When lutetium at the bismuth position (LuBi) in R-phase bismuth ferrite (1 in 8) is calculated with MS-PBEl, the calculated largest gap near EF is 1.618 eV and the calculated energy gap between occupied and unoccupied states is 1.618 eV.
We ran HSE06+D3(BJ) on lanthanum at the zirconium position (LaZr) in orthorhombic ZrSnSe4 (Cmc2_1) (1 in 6) and found that its calculated largest gap near EF is 0.968 eV and its calculated energy gap between occupied and unoccupied states is 0.000 eV.
We ran r2SCAN+rVV10 on monoclinic Ba4Te2PS7 (Cm) (middle pair) and found that its calculated largest gap near EF is 1.589 eV and its calculated energy gap between occupied and unoccupied states is 1.589 eV.
When Ca4OCl6 (P63mc) is calculated with r2SCAN-L, the calculated largest gap near EF is 5.762 eV and the calculated energy gap between occupied and unoccupied states is 5.762 eV.
We ran DD-r2SCANH on germanium at the gallium position (Ge_Ga) in orthorhombic gallium vanadate (Cmcm) (1 in 6) and found that its calculated largest gap near EF is 3.772 eV, its calculated energy gap between occupied and unoccupied states is 0.000 eV, its total spin magnetic moment of the cell is 1 μB and its largest local spin magnetic moment μ_spin is 0.389 μB.
When bismuth at the arsenic position (BiAs) (site 3 of 6) in monoclinic InGa7P2As6 (Cm) (1 in 12) is calculated with HSE06, the calculated largest gap near EF is 0.864 eV and the calculated energy gap between occupied and unoccupied states is 0.864 eV.
When Se substituting for O (4-fold site) in LuTaO4 (P2/c) (1 in 16) is calculated with PBEsol, the calculated largest gap near EF is 3.107 eV and the calculated energy gap between occupied and unoccupied states is 3.107 eV.
When zirconium at the lanthanum position (ZrLa) in hexagonal lanthanum yttrium oxide (P-6m2) (1 in 6) is calculated with HSE06, the calculated largest gap near EF is 3.136 eV and the calculated energy gap between occupied and unoccupied states is 0.000 eV.
We ran HSE06 on orthorhombic In7AlP2As6 (Pmm2) and found that its calculated largest gap near EF is 0.816 eV and its calculated energy gap between occupied and unoccupied states is 0.816 eV.
When hexagonal RbCdCO3F (P-6c2) is calculated with M06-SX, the calculated largest gap near EF is 5.385 eV and the calculated energy gap between occupied and unoccupied states is 5.385 eV. As measured, RbCdCO3F (P-6c2) has a band gap of 5.05 eV (powder, 295 K, UV-vis diffuse reflectance).
When Rh substituting for Mo in ZnMoO4 (P2/c) (1 in 4) is calculated with PBEsol (remark: doubtful), the calculated largest gap near EF is 0.999 eV. Experimentally, ZnMoO4 (P2/c) has an optical gap of 3.17 eV (at an unstated temperature, by optical absorption, on a powder of microcrystals).
We ran TASK on hydrogen at the oxygen position (HO) (site 4 of 4) in monoclinic BaPbZr2O6 (Cm) (1 in 18) and found that its calculated largest gap near EF is 3.534 eV and its calculated energy gap between occupied and unoccupied states is 0.000 eV.
When orthorhombic K3Na2I5 (Immm) is calculated with r2SCAN, the calculated largest gap near EF is 4.402 eV and the calculated energy gap between occupied and unoccupied states is 4.402 eV.
We ran DD-PBE0 on tetragonal zircon bismuth vanadate and found that its calculated largest gap near EF is 3.980 eV and its calculated energy gap between occupied and unoccupied states is 3.980 eV.
We ran rSCAN on cubic silica (Im-3m) and found that its calculated largest gap near EF is 6.243 eV and its calculated energy gap between occupied and unoccupied states is 6.243 eV. Experiment gives SiO2 (amorphous, fused silica) a band gap of 9.0 eV (298 K).
We ran r2SCAN0 on a neutral indium monovacancy (VIn) (site 5 of 5) in trigonal ScIn5N6 (P3m1) (36-atom cell) (remark: doubtful) and found that its calculated largest gap near EF is 1.077 eV and its calculated energy gap between occupied and unoccupied states is 1.077 eV.